DFT results

At the HSE06 level, niobium monoarsenide (NbAs) in I4<sub>1</sub>md, tetragonal (under biaxial strain of +2% in the (110) plane, other dimensions fixed) shows a theoretical band gap of 0.00 eV. Measurements on unstrained NbAs (I41md) find a band gap of 0 eV (metallic, no gap).

According to r2SCAN+D3(BJ), RbNaGe<sub>2</sub>H<sub>6</sub> in Pm, monoclinic (using the KNaGe<sub>2</sub>H<sub>6</sub> cell parameters) has a mean high-frequency relative permittivity of 3.771 and a static refractive index n(0) averaged over directions of 1.942.

According to r²SCAN, CuNbO<sub>3</sub> in C2/m, monoclinic (+2.4% (001) biaxial strain) has a min. optical phonon freq. at Γ (imag. as negative) of 33.69 cm⁻¹.

At the r²SCAN level, ZrTa<sub>2</sub>TiSi<sub>2</sub> in Cm, monoclinic (remark: doubtful) shows a polarization-averaged intraband plasma energy of 3.870 eV.

According to PET-MAD-S 1.6+D3(BJ) (machine-learned potential), In<sub>4</sub>Te<sub>2</sub>SeS in R3m, rhombohedral has a formation energy per atom of -0.56 eV/atom.

According to PBEsol, H-phase Ti<sub>2</sub>AlN (remark: without LO-TO splitting) has an ω<sub>max</sub>(Γ) of 617 cm⁻¹.

According to HISS, LaAu<sub>4</sub>ZnIn in I-4m2, tetragonal has a density of states within about 0.2 eV of the Fermi energy of 0.347 states/eV per atom.

At the PET-OMat-S (machine-learned potential) level, PbSi3Ge4 in P3m1 shows a bulk modulus K of 57 GPa.

According to r²SCAN, CuIn<sub>2</sub>BiSe<sub>2</sub> in I-4m2, tetragonal has a formation energy per atom of -0.32 eV/atom.

At the SevenNet-0 (machine-learned potential) level, Ca<sub>2</sub>Cu in I4/mmm, tetragonal shows a min. optical phonon freq. at Γ (imag. as negative) of 104.9 cm⁻¹.

According to LDA, LiScAuGa in F-43m has an average volume per atom of 15.5 Å³/atom.

At the PBEsol level, AlTeSe in P1, triclinic shows an average volume per atom of 24.1 Å³/atom.

According to r²SCAN, K<sub>3</sub>Cd<sub>2</sub>Cl<sub>7</sub> in I4/mmm, tetragonal has an average volume per atom of 29.0 Å³/atom.

At the HSE06 level, CuGaCl<sub>4</sub> in I-4, tetragonal (-2% (001) biaxial strain) shows a theoretical band gap of 3.88 eV.

According to BEEF-vdW, Mg5Y in P4/mmm has an average volume per atom of 24.2 Å³/atom.

According to r²SCAN, La3In2 in Immm (-2.4% biaxial strain in the (010) plane) (remark: without LO-TO splitting) has an ω<sub>max</sub>(Γ) of 152 cm⁻¹.